crystal  symmetry  system  method  remark  result  experiment
CuAu-I ordered In₀.₅Ga₀.₅As  P4̄m2, tetragonal  -  DFT-HSE06  -  calculated electronic band gap 0.7 eV  In0.5Ga0.5As (alloy, F-43m): band gap 0.72 eV (polycrystal, 300 K, direct, n = 5e16 to 2.5e18 cm-3, photoconductivity)
InAlN2  Cm  +1.5% uniaxial strain along [100]  RPBE  -  electron effective mass 0.15 m_e  -
GeSi₄C  P3m1, trigonal  -1% biaxial strain in the (0001) plane  DFT-PBEsol  -  a-axis length 3.576 Å; lattice constant c 9.098 Å; volumetric mass density 3.247 g/cm3; mean distance to the closest neighbouring atom 2.127 Å; shortest Si–neighbor distance in the first coordination shell 1.904 Å; largest Si–ligand distance in the first coordination shell 2.373 Å  -
H₄SnN₂F₂  C2/m, monoclinic  +1.5% shear strain between [001] and [010]  DFT (LDA)  -  calculated minimum direct energy gap 3.175 eV  -
PtCoSi4  P4/mmm  -  SevenNet-l3i5 (machine-learned potential)  -  incompressibility 164 GPa  -
ordered Si₂.₅Ge₀.₅N₄  Pm, monoclinic  -1.2% uniaxial strain along [010]  DFT (LDA)  -  electron effective mass 0.72 m_e  -
NaPbSi  P63/mmc  on the lattice of InPbSi  DFT-r2SCAN  doubtful  DOS near E_F (about ±0.2 eV) 0.436 states/eV per atom  -
W3Al  Pm-3n  -  DFT-PBE  -  DOS near E_F (about ±0.2 eV) 0.427 states/eV per atom; Hill-averaged shear modulus G_H 141.2 GPa; Young's modulus E in the Hill approximation 357.3 GPa; elastic stiffness constant C11 507.5 GPa; elastic stiffness constant C12 126.1 GPa; elastic stiffness constant C44 115.3 GPa  -
ordered Hf₀.₂₅Zr₀.₂₅Ti₀.₅O₂  C2/m, monoclinic  -1% biaxial strain in the (100) plane  SevenNet-0+D3(BJ) (machine-learned potential)  -  volume per atom 12 Å³/atom  -
AlInO3  R3c  -  DFT-PBEsol  -  lowest ω_opt(Γ) (< 0 if imaginary) 144.9 cm^-1; mean electronic dielectric constant ε_∞ 4.213  -
lithium oxide (Li₂O)  Pn3̄m, cubic  -  PBEsol+SOC  -  volume per atom 12 Å³/atom  Li2O (Fm-3m): volume 8.18 Å³/atom (diffraction)
TaTi₂C₂Si  P6̄m2, hexagonal  +0.8% uniaxial strain along [11-20]  DFT-r2SCAN  -  volume per atom 12 Å³/atom  -
TaReS₃Se  P3m1, trigonal  -  PBE+rVV10L  doubtful: it includes the strain energy of another functional's geometry  ΔH_f -0.7 eV per atom  -
Pb₂MgSe₂Te  P3̄m1, trigonal  +0.8% uniaxial strain along [0001]  DFT (LDA)  -  calculated electronic band gap 0.3 eV  -
lanthanum cobalt iron oxide (La₂CoFeO₆)  P4/mmm, tetragonal  -  DFT-PBE  -  DOS near E_F (about ±0.2 eV) 0.549 states/eV per atom; DOS spin polarization near E_F -67.17 %; maximum local spin moment 2.838 μB  -
CdMgS2  R3m  +0.5% biaxial strain in the (0001) plane  DFT-PBE  -  a-axis length 4.136 Å; lattice constant c 20.03 Å; volumetric mass density 3.373 g/cm3; mean distance to the closest neighbouring atom 2.495 Å; shortest Cd–neighbor distance in the first coordination shell 2.556 Å; largest Cd–ligand distance in the first coordination shell 2.569 Å  -
SbVAs₂F₂  P6̄m2, hexagonal  -4.5% biaxial strain in the (0001) plane  PBE+D3(BJ)  -  volume per atom 15 Å³/atom  -
GeBi₂Te₄  -  sheet, +3% biaxial strain in its plane  DFT-PBE  -  mean distance to the closest neighbouring atom 3.067 Å; out-of-plane distance between the outermost atoms 11.02 Å; shortest Ge–neighbor distance in the first coordination shell 2.897 Å; largest Ge–ligand distance in the first coordination shell 2.897 Å  -
L11 CoPt  -  -  DFT-r2SCAN  doubtful: it includes the strain energy of another functional's geometry  ΔH_f -0.1 eV per atom  CoPt (P4/mmm): formation enthalpy -25 kJ/mol (thermochemical compilation)
HfZr₂GeO₈  P4̄m2, tetragonal  -  HSE06@PBE  -  calculated minimum direct energy gap 2.444 eV  -
TiNbCSi  R3m, rhombohedral  -  DFT (LDA)  -  DOS near E_F (about ±0.2 eV) 0.620 states/eV per atom; mean Fermi speed 4.036 10⁵ m/s  -
Ag6ZnSn  Pmm2  -2.4% biaxial strain in the (100) plane  DFT-PBEsol  -  DOS near E_F (about ±0.2 eV) 0.324 states/eV per atom; ⟨σ_∥⟩ (tension positive) -4.923 GPa  -
bcc Fe  Im3̄m, cubic  -3.6% uniaxial strain along [001]  DFT-r2SCAN  -  net magnetic moment μ 2.6 μ_B/atom  unstrained Fe (bcc, Im-3m): saturation moment per atom 2.2 μB (0 K)
PbSi₃C₃Sn  P3m1, trigonal  -  WC  doubtful: it includes the strain energy of another functional's geometry  ΔH_f 0.4 eV per atom  -